Within r2SCAN+U, VAlCa2O6 (space group P21/c) is found to have a volume of 10 Å³ per atom.
RhGe (space group Pnma) was studied in r2SCAN, where its volume equals 15 Å³ per atom. Measurements on RhGe (Pnma) find a volume of 15.01 Å³/atom (diffraction).
Ba3Cs2O (space group Pmmn) was studied in r2SCAN, where its volume equals 73 Å³ per atom.
Within r2SCAN, Bi2IrHf5 (space group I4/mcm) is found to have a volume of 22 Å³ per atom.
Within r2SCAN, NaK20Ge5O4 (space group F-43m) is found to have a volume of 41 Å³ per atom.
Within r2SCAN, Ti13Co2 (space group P-1) is found to have a volume of 16 Å³ per atom.
Within r2SCAN, SiTe2 (space group P21/c) is found to have a volume of 34 Å³ per atom.
Within r2SCAN+U+rVV10, CuBF5 (space group P21/c) is found to have a volume of 12 Å³ per atom.
BeZnSiO4 (space group R-3) was studied in r2SCAN, where its volume equals 10 Å³ per atom.
Within r2SCAN, HgGe5Si2SbAs (space group P3m1) is found to have a volume of 25 Å³ per atom.
Ti4N3 (space group I4/mmm) was studied in r2SCAN, where its volume equals 11 Å³ per atom.
CdHgTl2Li2S4 (space group P-4m2) was studied in r2SCAN, where its volume equals 23 Å³ per atom.
Within r2SCAN, LiAgAl2Te4 (space group I-4) is found to have a volume of 30 Å³ per atom.
Within r2SCAN+rVV10, TaNbSiTe4 (space group P21/c) is found to have a volume of 26 Å³ per atom.
TiLi2O2 (space group P21/m) was studied in r2SCAN, where its volume equals 9 Å³ per atom.
Cd2Si3Se7S (space group Cm) was studied in r2SCAN, where its volume equals 29 Å³ per atom.
Pd2Se2S (space group Pmmn) was studied in r2SCAN+rVV10, where its volume equals 22 Å³ per atom.
In2LiN2 (space group R-3m) was studied in r2SCAN+rVV10, where its volume equals 15 Å³ per atom.
Within r2SCAN, Ni4ZrMg (space group F-43m) is found to have a volume of 13 Å³ per atom.
BiFe2SbO6 (space group R3) was studied in r2SCAN+U, where its volume equals 13 Å³ per atom.
Within r2SCAN, SnMg6Ca2N6 (space group R-3) is found to have a volume of 13 Å³ per atom.
Within r2SCAN, Ga2Zn2BaN4 (space group P42/m) is found to have a volume of 13 Å³ per atom.
Ti4BiCa2NaO12 (space group Pm) was studied in r2SCANh, where its volume equals 12 Å³ per atom.
Within r2SCAN+U, WAlO4 (space group P-1) is found to have a volume of 10 Å³ per atom. In the lab, WAlO4 (C2/m) shows a volume of 9.78 Å³/atom (diffraction).
TaFePb2O6 (space group R3) was studied in r2SCAN+U, where its volume equals 13 Å³ per atom.
MgGaAlO4 (space group P4122) was studied in r2SCAN, where its volume equals 10 Å³ per atom.
Within r2SCAN, TlZnCo3Sb12 (space group R-3) is found to have a volume of 24 Å³ per atom.
Al3FeN4 (space group P-43m) was studied in r2SCAN, where its volume equals 11 Å³ per atom.
HgRb2Ge (space group Cmcm) was studied in r2SCAN, where its volume equals 37 Å³ per atom.
SnAl2ZnN4 (space group P-42m) was studied in r2SCAN, where its volume equals 12 Å³ per atom.
AlHg4Tl2Cl9 (space group P1) was studied in HSEsol, where its volume equals 31 Å³ per atom.
Bi2TiO5 (space group Cmc21) was studied in HSE06, where its volume equals 16 Å³ per atom.